Within PET-OMat-S (machine-learned potential), rhombohedral ScBi2FeO6 (R3, rhombohedral) (remark: without LO-TO splitting) is found to have a maximum zone-center phonon frequency (no LO-TO splitting) of 632 cm⁻¹. Within MACE-MPA-0 (machine-learned potential), rhombohedral InBN2 (R3m, rhombohedral) (remark: without LO-TO splitting) is found to have a maximum zone-center phonon frequency (no LO-TO splitting) of 1077 cm⁻¹. Within PET-MAD-S 1.6 (machine-learned potential), Ge3Si3N8 (R-3m) (remark: without LO-TO splitting) is found to have a maximum zone-center phonon frequency (no LO-TO splitting) of 913 cm⁻¹. Within DFT (PBEsol), orthorhombic AgCuAu2Sn2 (Cmcm, orthorhombic) (remark: without LO-TO splitting) is found to have a maximum zone-center phonon frequency (no LO-TO splitting) of 204 cm⁻¹. Within DFT (PBE), Cd2HgS2Se (P3m1) (remark: without LO-TO splitting) is found to have a maximum zone-center phonon frequency (no LO-TO splitting) of 272 cm⁻¹. Within PBE+D3(BJ), trigonal Sn2ZrS6 (P-3m1, trigonal) (remark: without LO-TO splitting) is found to have a maximum zone-center phonon frequency (no LO-TO splitting) of 355 cm⁻¹. Within DFT (PBEsol), orthorhombic CuGaO2 (Pna2_1, orthorhombic) (-1.5% biaxial strain in (100), no Poisson relaxation) (remark: without LO-TO splitting) is found to have a maximum zone-center phonon frequency (no LO-TO splitting) of 690 cm⁻¹. Experimentally, unstrained CuGaO2 (rhombohedral delafossite, R-3m) has a highest zone-centre phonon of 729 cm⁻¹ (Raman spectroscopy). Pd3Al (Pm-3m) was studied in EAM (force field) (remark: without LO-TO splitting), where its maximum zone-center phonon frequency (no LO-TO splitting) equals 277 cm⁻¹. trigonal InAgOTe (P3m1, trigonal) was studied in MACE-MPA-0 (machine-learned potential) (remark: doubtful: it relaxed to a cell whose proportions differ from the given one's by over 8%; without LO-TO splitting), where its maximum zone-center phonon frequency (no LO-TO splitting) equals 347 cm⁻¹. Within DFT (PBEsol), orthorhombic Pb2CdWO6 (Imm2, orthorhombic) (remark: without LO-TO splitting) is found to have a maximum zone-center phonon frequency (no LO-TO splitting) of 828 cm⁻¹. Within rigid-ion Morse (force field), rhombohedral BaFe2TiO6 (R3, rhombohedral) (remark: without LO-TO splitting) is found to have a maximum zone-center phonon frequency (no LO-TO splitting) of 830 cm⁻¹. tetragonal BaCaSn2O6 (P4/mmm, tetragonal) was studied in SevenNet-l3i5 (machine-learned potential) (remark: without LO-TO splitting), where its maximum zone-center phonon frequency (no LO-TO splitting) equals 752 cm⁻¹.